DFT results

Calculations on W<sub>2</sub>BiErO<sub>9</sub> (Pnma) with MS2 yield an E<sub>f</sub> of -2.3 eV per atom. With DFT-HSE06, we obtain for tetragonal moly disilicide an E<sub>f</sub> of -0.6 eV per atom. Experimentally, it has a formation enthalpy of -131.5 kJ/mol (tetragonal). Calculations on Ba<sub>2</sub>GdNbO<sub>6</sub> (barium gadolinium niobate) (I4/m) with PBE0 yield an E<sub>f</sub> of -3.2 eV per atom. Calculations on AlNaGe (P4/nmm) with rev-vdW-DF2 yield an E<sub>f</sub> of -0.2 eV per atom. Calculations on MnIrSn (F-43m) with PBE0 yield an E<sub>f</sub> of -0.4 eV per atom. With AM05, we obtain for Th<sub>3</sub>Si<sub>2</sub> (P4/mbm) an E<sub>f</sub> of -0.7 eV per atom. Experiment gives it a formation enthalpy of -279.6 kJ/mol (298 K). Calculations on skutterudite Ru<sub>4</sub>CeP<sub>12</sub> with revTPSS yield an E<sub>f</sub> of -0.7 eV per atom. With r2SCAN+rVV10, we obtain for caesium silver indium chloride double perovskite (Fm-3m) an E<sub>f</sub> of -1.8 eV per atom. Calculations on L12 scandium trialuminide with DFT-PBEsol yield an E<sub>f</sub> of -0.5 eV per atom. Measurements on ScAl3 (Pm-3m) find a formation enthalpy of -174 kJ/mol (L12 ordered cubic, 300 K). Calculations on Zn<sub>3</sub>As<sub>2</sub> (trizinc diarsenide) (P4<sub>2</sub>/nmc) with optB86b-vdW yield an E<sub>f</sub> of -0.1 eV per atom. Experiment gives it a formation enthalpy of -136 kJ/mol. With DFT-r2SCAN, we obtain for α-cuprous thiocyanate an E<sub>f</sub> of 0.1 eV per atom. Calculations on kagome iron monogermanide with r2SCANh yield an E<sub>f</sub> of 0.1 eV per atom. With PBE+D3, we obtain for AlBr<sub>3</sub> (aluminium tribromide) (P2<sub>1</sub>/c) an E<sub>f</sub> of -1.1 eV per atom. Experiment gives it a formation enthalpy of -526.2 kJ/mol (298 K). With vdW-DF2, we obtain for Bi<sub>2</sub>Ca (Cmcm) an E<sub>f</sub> of -0.5 eV per atom. With rVV10, we obtain for B6O (R-3m) an E<sub>f</sub> of -0.7 eV per atom. Calculations on alpha-Cd3P2 (P42/nmc) with B3LYP yield an E<sub>f</sub> of -0.2 eV per atom. Experimentally, Cd3P2 (P42/nmc) has a formation enthalpy of -113 kJ/mol, or -0.23425 eV/atom (298 K).